Calculated properties

A (001) slab of Rh2CaGe2 (I4/mmm, no. 139) was studied in r2SCAN, where its E_surf equals 1.05 J/m².
Within VASP (PBEsol with hybrid band edges), GaSb (dopant: Cd, doping density: 10^19.83/cm³, growth: 450 °C at anion share 0.45) is found to have a log10 of the hole concentration in cm⁻³ of 19.83, a log10 of the compensating charge density in e/cm³ of 16.17 and a dopant chemical potential relative to saturation of 0.201 eV.
PdNa2Cl6 (R-3, no. 148) was studied in HSE06+D3, where its enthalpy of formation equals -1.21 eV/atom.
Within r2SCAN, Cu4NaSb2 (R-3m, no. 166) is found to have a ρ_calc of 6.55 g/cm^3, a decomposition energy (negative if stable) of 10 meV atom⁻¹, a cohesion energy of 3.23 eV/atom and a D(EF) of 0.24 per eV per atom.
Ni2HgS2 (I4/mmm, no. 139) was studied in PBE, where its net magnetization equals 0.00 Bohr magnetons per atom.
Ge3SiO8 (C2/m) was studied in HSE06, where its calculated Eg (direct) equals 4.44 eV.
A (001) slab of ScSiCl (P4/nmm, no. 129) was studied in r²SCAN+rVV10, where its work function φ equals 3.29 eV.
Within r²SCAN+rVV10, TaSnS2 (P63/mmc, no. 194) is found to have an enthalpy of formation of -0.97 eV/atom.
H in Cu doped with 100 ppm Ti at T = 150 °C was studied in our DFT code (LDA), where its activation energy for migration equals 0.406 eV and its binding energy of the trapping center equals 0.118 eV.
Within HSE06+D3, CdI2-type MgI2 is found to have a net magnetization of 0.00 Bohr magnetons per atom.
Within r2SCAN, Zn7MgC4O16 (Pm, no. 6) is found to have a net magnetization of 0.00 Bohr magnetons per atom.
Within r²SCAN+rVV10, Sc2CI2 (R-3m, no. 166) is found to have a ρ_calc of 5.10 g/cm^3, a decomposition energy (negative if stable) of 24 meV atom⁻¹ and a cohesion energy of 4.91 eV/atom.
Within r2SCAN, Ba2Pt (R-3m) is found to have a net magnetization of 0.00 Bohr magnetons per atom.
A (0001) slab of IrLi (P-6m2, no. 187) was studied in PBE, where its E_surf equals 1.34 J/m².
Cu2EuTe2 (P-3m1, no. 164) was studied in r²SCAN+rVV10, where its average volume per atom equals 24.3 Å³ per atom.
Ce3Ta2N6 (I4/mmm) was studied in r2SCAN, where its ρ_calc equals 8.94 g/cm^3, its decomposition energy (negative if stable) equals -43 meV atom⁻¹ and its cohesion energy equals 6.77 eV/atom.
The (001) surface of EuCo2P2 (I4/mmm) was studied in RPBE, where its DFT-RPBE N2 dissociation barrier relative to the adsorbed molecule equals 1.86 eV, its RPBE activation energy for N2 dissociation from the gas phase equals 1.60 eV, its RPBE dissociative adsorption energy of N2 (adjacent fragments) equals -1.94 eV, its N2 dissociation TS energy (RPBE) equals 1.60 eV and its RPBE E_ads(N2, molecular) equals -0.26 eV.
A (0001) slab of YH3 (P63/mmc, no. 194) was studied in r²SCAN+rVV10, where its E_surf equals 0.73 J/m².
Within r2SCAN, Pt2Ge (Pnma) is found to have a ρ_calc of 16.38 g/cm^3, a decomposition energy (negative if stable) of 76 meV atom⁻¹, a cohesion energy of 5.43 eV/atom and a D(EF) of 0.22 per eV per atom.
Within r2SCAN, Rh2NdSi2 (I4/mmm, no. 139) is found to have an average volume per atom of 16.9 Å³ per atom. In the lab, it shows a volume of 16.48 Å³/atom (diffraction).
Within r²SCAN+rVV10, Ga4In3Pd3 (Im-3m, no. 229) is found to have an average volume per atom of 18.5 Å³ per atom.
The (51-1) surface of ReRh6Ir4 (C2/m) was studied in PET-MAD, on a structure that it relaxed and DFT didn't, where its MLIP adsorption energy E_ads of N at the MLIP-relaxed geometry equals -0.97 eV, its MLIP adsorption energy E_ads of O at the MLIP-relaxed geometry equals -0.46 eV and its E_ads(N) − E_ads(O) (MLIP relaxation and energies) equals -0.51 eV.
Within r2SCAN, Al2Pd3Th (P6/mmm, no. 191) is found to have a maximum local moment m_max of 0.14 μ_B, a spontaneous magnetization of 0.05 T, a modulus of the electron spin polarization P(EF) of 7 % and an energetic preference for ferromagnetism over the lowest-lying alternative ordering of 26 meV per magnetic atom.
The (001) surface of WIr2 (Cmcm) was studied in RPBE, where its N adsorption energy (RPBE) equals -1.17 eV, its O adsorption energy (RPBE) equals -0.92 eV and its difference in energy of adsorption (N minus O) at the GGA-RPBE level equals -0.25 eV.
CeK2O3 (C2/m, no. 12) was studied in r2SCAN, where its average volume per atom equals 17.5 Å³ per atom.
Within r²SCAN+rVV10, Na2DyCl5 (P21/c) is found to have an enthalpy of formation of -2.40 eV/atom.
Within r2SCAN, a (10-17) slab of Be2IrSr (R-3m, no. 166) is found to have an E_surf of 1.08 J/m².
BaNa4O3 (C2/m, no. 12) was studied in r2SCAN, where its ρ_calc equals 3.61 g/cm^3, its decomposition energy (negative if stable) equals 50 meV atom⁻¹ and its cohesion energy equals 3.51 eV/atom.
Within r²SCAN+rVV10, a (0001) slab of Sn2CaN2 (P-3m1, no. 164) is found to have an E_surf of 0.19 J/m².
Within our DFT code (PBEsol), Ru: the Ru(0001) surface with 1 O and 2 H added, structure a38666 is found to have a net change in energy since the start of -0.28 eV.
ThNi2LaN4 (I-42m, no. 121) was studied in PBEsol, where its ρ_calc equals 8.96 g/cm^3 and its D(EF) equals 0.83 per eV per atom.
Au2CoO2 (P-3m1, no. 164) was studied in r2SCAN, where its enthalpy of formation equals -0.71 eV/atom.